{"compound": "FeNi2O4", "space_group": "Fd-3m, no. 227", "system": "(001) in-plane biaxial strain of +0.5%", "method": "PBEsol", "remark": "doubtful", "volume [Å³/atom]": 9.1}
{"compound": "Mg4TlSb", "space_group": "R-3m", "method": "PET-OMAD-S (machine-learned potential)", "elastic constant C44 [GPa]": 27.34, "Poisson's ratio (Hill average)": 0.248, "longitudinal speed of sound in a polycrystal [km/s]": 4.088, "transverse speed of sound in a polycrystal [km/s]": 2.367, "elastic Debye temperature [K]": 265.1}
{"compound": "PdTe2", "space_group": "P-3m1", "system": "at 3 GPa", "lab value": "PdTe2 (P-3m1) at ambient pressure: volume = 23.90 Å³/atom (113 K, diffraction)", "method": "MACE-MPA-0 (machine-learned potential)", "volume [Å³/atom]": 24.1}
{"compound": "Al6PAs2Sb3", "space_group": "P3m1", "method": "LDA", "electron effective mass [m_e]": 0.36}
{"compound": "GeHgSTe", "space_group": "P4/mmm, no. 123", "method": "r²SCAN", "density of states within about 0.2 eV of the Fermi level [states/eV per atom]": 0.245, "mean Fermi velocity [10⁵ m/s]": 7.219}
{"compound": "rock-salt CeS", "system": "fixed LaS cell", "lab value": "unstrained CeS (Fm-3m): ordered moment = 0.57 μB (for Ce)", "method": "revPBE", "mean Fermi velocity [10⁵ m/s]": 1.025, "largest spin moment on one atom [μB]": 0.865}
{"compound": "MnFe2", "space_group": "C2/m, no. 12", "system": "+2.4% strain along the [001] axis, no transverse cell relaxation", "method": "LDA", "density of states within about 0.4 eV of the Fermi level [states/eV per atom]": 1.115, "largest spin moment on one atom [μB]": 1.964}
{"compound": "Nb3Ti2Si3", "space_group": "P63/mcm, no. 193", "system": "fixed Zr3Ti2Si3 cell", "method": "r²SCAN", "density of states within about 0.4 eV of the Fermi level [states/eV per atom]": 0.900}
{"compound": "SnPtS4", "space_group": "P3m1, no. 156", "method": "PBE+D3(BJ)", "remark": "without LO-TO splitting", "highest zone-center phonon [cm-1]": 352}
{"compound": "SnPbGe2Se4", "space_group": "Pm, no. 6", "system": "(001) in-plane biaxial strain of +1.5%", "method": "rVV10", "electron effective mass [m_e]": 0.26}
{"compound": "tetragonal BaTiO3", "space_group": "P4mm", "lab value": "electron mass = 6.5 m_e", "method": "PBEsol", "remark": "doubtful", "electron effective mass [m_e]": 0.59}
{"compound": "Pb3Si3C2", "space_group": "P3m1", "method": "LDA", "density of states within about 0.2 eV of the Fermi level [states/eV per atom]": 0.351}